Computed values

Formula	Space group	System	Method	Remark	Result	measured
rhombohedral NaLi$_2$AlF$_6$	R$\bar{3}$, rhombohedral	-	PET-MAD-S 1.6+D3(BJ) (machine-learned potential)	-	formation energy -3.48 eV/atom	-
trigonal TiSi$_3$C$_4$	P3m1, trigonal	at 2.5 GPa	r2SCAN meta-GGA	without LO-TO splitting	highest zone-center phonon 886 cm-1	-
monoclinic MgSbS$_2$Br	C2/m, monoclinic	-	DFT-LDA	-	formation energy -1.08 eV/atom	-
tetragonal Lu$_2$NbPO$_8$	P$\bar{4}$2m, tetragonal	-	r2SCAN+D3(BJ)	-	highest zone-centre vibration of the computed cell 938.8 cm⁻¹	-
MgCd2ZnTe4	R3m	-	r2SCAN meta-GGA	-	volume 33.2 Å³/atom	-
rhombohedral LaPtNiSi	R3m, rhombohedral	on the lattice of LaPtNiAl	DFT (PBEsol)	-	density of states within about 0.2 eV of the Fermi level 0.505 states/eV per atom; mean Fermi velocity 5.507 10⁵ m/s; Drude plasma energy (mean over directions) 4.974 eV; Drude plasma energy (in the basal plane) 5.591 eV; Drude plasma energy (along c) 3.420 eV; resistivity times mean free path, ρλ (mean over directions) 12.29 10⁻¹⁶ Ω m²	-
rhombohedral RbNa$_2$P	R$\bar{3}$m, rhombohedral	-	SevenNet-0 (machine-learned potential)	doubtful: it relaxed to a cell whose proportions differ from the given one's by over 8%	elastic constant C44 3.83 GPa; Poisson's ratio (Hill average) 0.234; longitudinal speed of sound in a polycrystal 3.024 km/s; transverse speed of sound in a polycrystal 1.782 km/s; elastic Debye temperature 185.8 K	-
tetragonal GaAl$_2$P$_2$Sb	I$\bar{4}$m2, tetragonal	-	rSCAN	-	volume 23.1 Å³/atom	-
cubic Nd$_3$InN	Pm$\bar{3}$m, cubic	-	HSE06 hybrid DFT	-	computed band gap 0.00 eV	-
orthorhombic copper(I) dicyanamide	Cmcm, orthorhombic	+2% biaxial strain in the (010) plane, other dimensions held	HSE06+D3	without LO-TO splitting	highest zone-center phonon 2494 cm-1	unstrained CuC2N3 (Cmcm): highest zone-centre phonon = 2294 cm⁻¹ (powder, Raman and infrared spectroscopy)
rhombohedral ScNaTe$_2$	R3m, rhombohedral	-	PET-OMAD-S+D3(BJ) (machine-learned potential)	doubtful: the cell is unstable against strain in DFT	elastic constant C11 56.67 GPa; elastic constant C12 19.98 GPa; elastic constant C13 21.69 GPa; elastic constant C33 80.20 GPa; elastic constant C44 -17.14 GPa	-
tetragonal MoMn$_2$Pt	P4/mmm, tetragonal	on the lattice of CrMn2Pt	r2SCAN meta-GGA	doubtful: a control may not isolate what it is meant to, or may not be quite as described	lowest optical phonon at the zone centre (negative if imaginary) 89.64 cm⁻¹	-
monoclinic InCuSb$_2$	P2/m, monoclinic	on the lattice of InAuSb2	HSE06 hybrid DFT	-	computed band gap 0.00 eV	-
tetragonal TiMoRu$_3$Ni$_3$	P4mm, tetragonal	-	mBEEF	-	density of states within about 0.2 eV of the Fermi level 0.675 states/eV per atom	-
Ti3S3Se2Te	R3	at 2 GPa	vdW-DF-C09	-	density of states within about 0.2 eV of the Fermi level 0.345 states/eV per atom	-
CsRb2Au3Bi2	R-3m	-	SevenNet-l3i5 (machine-learned potential)	-	formation energy -0.39 eV/atom	-